First-principles data

the tetragonal GeSc₂Te₄ (100) surface (space group No. 119) (11.6-Å-thick slab) was studied in HSE06, where its calculated energy band gap equals 1.10 eV.
Within HSEsol, a (010)-cut slab of Hg₃ZnS₄ (approximately 8 Å thick, indexed in the ordered unit cell, with Se on the outermost S sites) is found to have a calculated energy band gap of 1.76 eV.
Within GGA-PBEsol, the trigonal Ru₃Co₂ (10-10) surface (space group No. 164) (6.8-Å-thick slab) is found to have a calculated energy band gap of 0.00 eV.
orthorhombic AgInSnSe₄ (space group No. 74) was studied in mBEEF, where its calculated energy band gap equals 0.32 eV. In experiments on AgInSnSe4 (tetragonal), the band gap is 0.94 eV.
orthorhombic InAl₂N₃ (space group No. 44) was studied in optB86b-vdW, where its calculated energy band gap equals 1.84 eV.
Within HSE06, the orthorhombic IrGe (110) surface (space group No. 62) (4.5-Å-thick slab) is found to have a calculated energy band gap of 0.00 eV. When bulk IrGe (Pnma) is measured, the band gap is 0 eV (a metal, no gap).
Within HSE06, the trigonal AgCu₂ (11-20) surface (space group No. 151) (8.4-Å-thick slab) is found to have a calculated energy band gap of 0.00 eV.
Within HSEsol, orthorhombic Ag₃InSn₂ (space group No. 63) is found to have a calculated energy band gap of 0.00 eV.
Within GGA-PBEsol, the trigonal La₃Bi₂Se (10-10) surface (space group No. 164) (3.9-Å-thick slab) is found to have a calculated energy band gap of 0.00 eV.
Within HSE06, the hexagonal SrPdAs (11-20) surface (space group No. 194) (8.5-Å-thick slab) is found to have a calculated energy band gap of 0.00 eV.
the orthorhombic ZrTa₃Ga₂ (110) surface (space group No. 42) (6.7-Å-thick slab) was studied in HSE06, where its calculated energy band gap equals 0.00 eV.
the tetragonal K₂NaScF₆ (100) surface (space group No. 87) (11.9-Å-thick slab) was studied in r²SCAN+D3(BJ), where its calculated energy band gap equals 5.66 eV.
SrPdAgSi2 (space group I-4m2) was studied in r²SCAN+rVV10, where its calculated energy band gap equals 0.00 eV.
Within TM, rhombohedral Hf₅N₄ (space group No. 166) is found to have a calculated energy band gap of 0.00 eV.
monoclinic Ca₄Zn₂Cd₂As₃P (space group No. 6) was studied in r²SCAN0, where its calculated energy band gap equals 1.89 eV.
the hexagonal MgCu₆Zn₆ (10-11) surface (space group No. 191) (11.4-Å-thick slab) was studied in BEEF-vdW, where its calculated energy band gap equals 0.00 eV.
the tetragonal TiRh₂Al (100) surface (space group No. 139) (6.2-Å-thick slab) was studied in r²SCAN+rVV10, where its calculated energy band gap equals 0.00 eV.
the trigonal HgAsP (11-20) surface (space group No. 156) (7.0-Å-thick slab) was studied in HSE06, where its calculated energy band gap equals 0.45 eV.
tetragonal RbLi₂F₃ (space group No. 139) was studied in HISS, where its calculated energy band gap equals 10.45 eV.
A (100)-cut slab of TiPt₈ (approximately 8 Å thick, with Rh on the outermost Pt sites) was studied in GGA-PBEsol, where its calculated energy band gap equals 0.00 eV.
Within HSEsol, orthorhombic Ti₈SnGeN₄O₂ (space group No. 44) is found to have a calculated energy band gap of 0.00 eV.
Within r²SCAN, Cd4La3GdPd8 (space group R-3m) is found to have a calculated energy band gap of 0.00 eV.
Within r²SCAN, triclinic RuAgO₄ (space group No. 2) is found to have a calculated energy band gap of 0.00 eV.
triclinic Sc₂GaBN₄ (space group No. 1) was studied in HSE06 (remark: doubtful: a reported test of magnetic order or of stability may not show what is said of it), where its calculated energy band gap equals 2.90 eV.